Calculated properties

A two-dimensional (2D) nanosheet of PbMn2Br6 (space group C2/m) (number of layers: 2) was studied in r2SCAN+D3(BJ), where its net spin moment equals 1.11 μB per atom.
Within TM, the (010) surface of PdCrO4 (space group Cmmm) (9.5 Å film) is found to have a net spin moment of 0.19 μB per atom.
MnFe2Co3 (space group Cmmm) was studied in hybrid DFT (HSE06), where its net spin moment equals 2.52 μB per atom.
VCo3Ni2 (space group C2/m) was studied in MS1 (remark: doubtful), where its net spin moment equals 0.68 μB per atom.
Na3CrSiCO7 (space group P21/m) was studied in DFT (r2SCAN), where its net spin moment equals 0.23 μB per atom.
The (10-10) surface of Fe2Co2PtNi (space group P-3m1) (slab thickness = 10.5 Å) was studied in BEEF-vdW, where its net spin moment equals 1.67 μB per atom.
Within r2SCAN+D3(BJ)-ATM, the (001) surface of TaTi2O6 (space group P42/mnm) (slab thickness = 17.9 Å) is found to have a net spin moment of 0.11 μB per atom.
Within DFT (LDA), Mn2Ge (space group I4/mmm) is found to have a net spin moment of 1.01 μB per atom.
Within HISS, the (110) surface of Ta5Mn4Fe (space group P4/mmm) (slab thickness = 8.6 Å) is found to have a net spin moment of 0.57 μB per atom.
MnNiSe2 (space group P-3m1) was studied in DFT-PBEsol, where its net spin moment equals 0.78 μB per atom.
Within EV93, Li3TbBi2 (space group P-3m1) is found to have a net spin moment of 0.97 μB per atom.
Within hybrid DFT (HSE06), the (001) surface of scheelite-type NdAsO4 (slab thickness = 5.7 Å) is found to have a net spin moment of 0.50 μB per atom.
Within DFT (LDA), a (100) film of FeCo4Ge (about 15 Å thick (on the ordered crystal's own axes)) is found to have a net spin moment of 1.24 μB per atom.
Within DFT-PBEsol, the (100) surface of CoPtCu2 (space group I-4m2) (3.7 Å film) is found to have a net spin moment of 0.49 μB per atom.
The (100) surface of β-RbCrCl3 (space group C2/m) (6.0 Å film) was studied in HISS (remark: not the ground state), where its net spin moment equals 0.80 μB per atom.
A (001) slab of Co5Ni2 (~11 Å thick ({210} of the parent cubic lattice)) was studied in SOGGA, where its net spin moment equals 1.41 μB per atom.
CsK3NiO4 (space group Cm) was studied in DFT-PBEsol, where its net spin moment equals 0.22 μB per atom.
The (110) surface of MnRuIrGe (space group F-43m) (slab thickness = 6.3 Å) was studied in hybrid DFT (HSE06), where its net spin moment equals 1.03 μB per atom.
Within DFT-PBEsol, the (010) surface of CoPt3Ni2 (space group Cmmm) (slab thickness = 17.0 Å) is found to have a net spin moment of 0.73 μB per atom.
The (001) surface of Fe5Al6 (space group Immm) (slab thickness = 5.9 Å) was studied in HISS, where its net spin moment equals 1.24 μB per atom.
The (10-10) surface of FeCoSi (space group P-62m) (slab thickness = 15.2 Å) was studied in HISS, where its net spin moment equals 1.30 μB per atom.
Within hybrid DFT (HSE06), NdCoAsO (space group P4/nmm) is found to have a net spin moment of 0.91 μB per atom.
A (111) slab of Pt (~9 Å thick, outermost Pt replaced by Co) was studied in PBEsol+SOC, where its net spin moment equals 1.14 μB per atom.
A (11-20) slab of RuAgCu2 (~8 Å thick, outermost Ag replaced by Mg) was studied in DFT-PBEsol, where its net spin moment equals 0.05 μB per atom.
When V4GaSe8 (rhombohedral distorted lacunar spinel, R3m) is measured, the saturation moment per atom is 0.06538 μB (1.8 K, SQUID magnetometry). Within hybrid DFT (HSE06), lacunar spinel V4GaSe8 (space group F-43m) is found to have a net spin moment of 0.38 μB per atom.
A (110) film of Rh5CoAl4 (about 8 Å thick, with Ga for the outermost Al) was studied in DFT-PBEsol, where its net spin moment equals 0.30 μB per atom.
Experiment gives FeSi0.5Ge0.5 (alloy, P213) a saturation moment per atom of 0.1 μB (polycrystal, spontaneous moment). Fe2SiGe (space group P21) was studied in DFT (r2SCAN), where its net spin moment equals 0.60 μB per atom.
The (001) surface of monoclinic MnGeO3 (slab thickness = 7.7 Å) was studied in EV93 (remark: not the ground state), where its net spin moment equals 1.00 μB per atom.
The (0001) surface of CrPt3 (space group P63/mmc) (slab thickness = 4.5 Å) was studied in DFT (r2SCAN), where its net spin moment equals 0.91 μB per atom.
The (10-11) surface of Mn2Te3 (space group P63/mcm) (slab thickness = 6.1 Å) was studied in DFT (LDA), where its net spin moment equals 1.33 μB per atom.
Within HSE06+D3(BJ), a two-dimensional (2D) nanosheet of Ta2CrS6 (space group C2/m) (1-layer slab) is found to have a net spin moment of 0.27 μB per atom.
Within TM, Fe4P2O11 (space group P-1) (remark: not the ground state) is found to have a net spin moment of 1.06 μB per atom.